DFT results

IrOS (space group P3m1)
functional: rev-vdW-DF2
remark: without LO-TO splitting
highest optical phonon frequency at Γ: 403 cm-1

tungsten molybdenum silicide (W₂MoSi₆) (space group C2/m, No. 12)
functional: PET-OMat-S (machine-learned potential)
remark: without LO-TO splitting
highest optical phonon frequency at Γ: 431 cm-1

ordered Ge₀.₇₅Si₀.₂₅ (space group P3̄m1, No. 164), uniaxial strain ε = +0.8% along [0001]
functional: RPBE
remark: without LO-TO splitting
highest optical phonon frequency at Γ: 369 cm-1

PbGeBr6 (space group P312), on the lattice of PbSnBr6
functional: SevenNet-l3i5+D3(BJ) (machine-learned potential)
remark: without LO-TO splitting
highest optical phonon frequency at Γ: 216 cm-1

LaYAu₂Bi₄ intermetallic (space group P4mm, No. 99)
functional: PET-OMat-S (machine-learned potential)
remark: without LO-TO splitting
highest optical phonon frequency at Γ: 118 cm-1

ordered Rb₀.₂Cs₀.₈I₀.₆Br₀.₄ (space group P4/mmm, No. 123)
functional: PBEsol
remark: without LO-TO splitting
highest optical phonon frequency at Γ: 103 cm-1

CaF2-type CoSi₂
functional: PBE
remark: without LO-TO splitting
highest optical phonon frequency at Γ: 330 cm-1

Sb₂Te₃ (space group R3̄m, No. 166), biaxial ε_∥ = +3%, (0001) plane
functional: PBE+D3(BJ)
remark: without LO-TO splitting
highest optical phonon frequency at Γ: 157 cm-1
expt.: unstrained Sb2Te3 (rhombohedral, R-3m): highest zone-centre phonon = 165 cm⁻¹ (Raman spectroscopy)